First-principles data

ilmenite-type ZnSnO3 [R-3] by LDA → calculated largest spacing between adjacent energy levels near the Fermi level 1.483 eV, calculated electronic gap between occupied and empty levels 1.483 eV [expt.: optical gap 3.7 eV (at an unstated temperature, by optical absorption)]
BaSiN₂ [I-42d] by TASK → median optical transition energy 8.849 eV
CuCd2InSe4 [Cm], (010) surface, 6.3 Å film by r2SCAN → mean nearest-neighbor separation 2.484 Å, slab thickness d between the centres of the outermost atoms 4.741 Å, smallest interatomic separation 2.369 Å
La₂Pt₄CuSi₃ [C222], arsenic dopant on a silicon site (As_{Si}) (5-fold site), 1 in every 9 substituted by r2SCAN → D(E) averaged from about 0.4 eV below to about 0.4 eV above EF 0.456 states/eV per atom